Computed values

Calculations on tetragonal Ag2TlKS2 in P4/nmm with DFT-r2SCAN yield a density of 6.15 g/cm3, a ΔE vs. competing phases of 39 meV/atom and a cohesive energy of the solid of 2.96 eV per atom.

With DFT-HSE06, we obtain for monoclinic silver antimony sulfide in C2/c a magnetic moment per atom of 0.00 μB/atom.

Calculations on tetragonal PdCu2TlO4 in I4/mmm with r2SCAN+rVV10 yield a largest atom-resolved magnetic moment of 0.50 μB, a net magnetization of 0.00 T, an abs(P(EF)) of 0.0 % and an energetic preference for ferromagnetism over the lowest-lying alternative ordering of -67 meV per magnetic atom.

With r2SCAN+U, we obtain for orthorhombic Fe2KF6 in Imma a volume of 15.4 Å³ per atom.

Calculations on Ni4SiAs in Pmn21 with DFT-r2SCAN yield a density of 7.99 g/cm3, a cohesive energy of the solid of 4.71 eV per atom and a N(EF) of 0.52 per eV per atom.

With DFT-r2SCAN, we obtain for tetragonal dimanganese phosphide in P4/nmm a largest atom-resolved magnetic moment of 3.45 μB, a net magnetization of 0.00 T, an abs(P(EF)) of 0.0 % and an energetic preference for ferromagnetism over the lowest-lying alternative ordering of -91.1 meV per magnetic atom. In the lab, Mn2P (hexagonal, P-62m) shows an ordered moment of 1.68 μB (for Mn, 4.2 K, Mn II site).

Calculations on LiBa3Ru in P63/mmc with r2SCAN+rVV10 yield a volume of 39.7 Å³ per atom.

With DFT-PBEsol, we obtain for Ba2Ni2O5 in Fdd2 a formation enthalpy of -1.74 eV per atom.

Calculations on trigonal Eu2LaP2 in P-3m1 with DFT-r2SCAN yield a formation enthalpy of -1.37 eV per atom.

Calculations on orthorhombic TlAs in P212121 with r2SCAN+rVV10 yield a volume of 28.2 Å³ per atom.

Calculations on tetragonal Ga7Rh2Sm in I4/mmm with DFT-r2SCAN yield a volume of 18.1 Å³ per atom.

Calculations on MoMn in Pm-3m with DFT-PBE yield a density of 9.30 g/cm3, a ΔE vs. competing phases of 194 meV/atom, a cohesive energy of the solid of 4.95 eV per atom and a N(EF) of 1.34 per eV per atom.

Calculations on monoclinic Co2Sr2O5 in Pm with r2SCAN+U yield a density of 5.07 g/cm3 and a ΔE vs. competing phases of 71 meV/atom.

Calculations on rhombohedral strontium ferrate(IV) in R3m with DFT-r2SCAN yield a magnetic moment per atom of 0.00 μB/atom. In experiments on SrFeO3 (Pm-3m), the saturation moment per atom is 0.7 μB (in a saturating field, 4 K, pulsed-field magnetization along [111]).

With DFT-r2SCAN, we obtain for BaInO2Cl in P-6m2 a formation enthalpy of -1.92 eV per atom.

Calculations on hexagonal boron oxide in P61 with r2SCAN0 yield a formation enthalpy of -2.52 eV per atom. Measurements on B2O3 (amorphous) find a formation enthalpy of -297.6 kcal/mol (298 K, glass).

Calculations on tetragonal tantalum oxytrifluoride in I4/m with DFT-HSE06 yield a theoretical E_gap of 5.81 eV.

With r2SCAN+U, we obtain for rutile NiF2 in P42/mnm an elastic shear modulus of 44 GPa and a Young's modulus E of 118 GPa. Measurements on it find a shear modulus of 45.2 GPa (single crystal, Voigt-Reuss-Hill average of measured single-crystal constants).

With r2SCAN+rVV10, we obtain for hexagonal HgCsSb in P-6m2 a formation enthalpy of -0.48 eV per atom.

With DFT-PBE, we obtain for rhombohedral Si2B7N9 in R3m a formation enthalpy of -1.09 eV per atom.

With DFT-r2SCAN, we obtain for orthorhombic LuLiO2 in Pca21 a formation enthalpy of -3.09 eV per atom.

Calculations on rhombohedral SiBO3F in R3 (start: r²SCAN) with G0W0@r2SCAN yield a minimum direct gap from r²SCAN-based G₀W₀ of 11.15 eV and a lowest direct bandgap relative to the fundamental bandgap (one-shot GW from r2SCAN) of 0.04 eV.

With DFT-r2SCAN, we obtain for rhombohedral AuRbF2 in R-3m a density of 5.15 g/cm3 and a cohesive energy of the solid of 3.31 eV per atom.

With DFT-r2SCAN, we obtain for monoclinic BePbGeO4 in Cm an elastic shear modulus of 29.9 GPa and a Young's modulus E of 80 GPa.

Calculations on cubic Ni5Co3Mn8 in Pm-3m with DFT-r2SCAN yield a magnetic moment per atom of 2.31 μB/atom.

Calculations on BaBeZnAs2 in P4/nmm with DFT-r2SCAN yield a volume of 21.4 Å³ per atom.

Calculations on hexagonal SnEu2 in P63/mmc with r2SCAN+rVV10 yield a formation enthalpy of -0.78 eV per atom.

Calculations on rhombohedral GdLiCs2I6 in R-3m with DFT-PBE yield a density of 4.35 g/cm3, a ΔE vs. competing phases of 5 meV/atom and a cohesive energy of the solid of 2.93 eV per atom.

With DFT-PBE, we obtain for orthorhombic AlZrSc4Si4 in Amm2 a formation enthalpy of -0.76 eV per atom.

Calculations on hexagonal LuPbLiF6 in P-6 with DFT-HSE06 yield a formation enthalpy of -3.30 eV per atom.

Calculations on tetragonal manganese chromate in I41md with DFT-r2SCAN yield a theoretical E_gap of 0.00 eV.

With r2SCAN with spin-orbit coupling, we obtain for tetragonal Zn3SiSb2Te2 in P-4m2 a r2SCAN overall share of conduction-band-edge spins along a single axis of 50 % and a valence-band-edge valley splitting calculated with r²SCAN of 0.000 meV.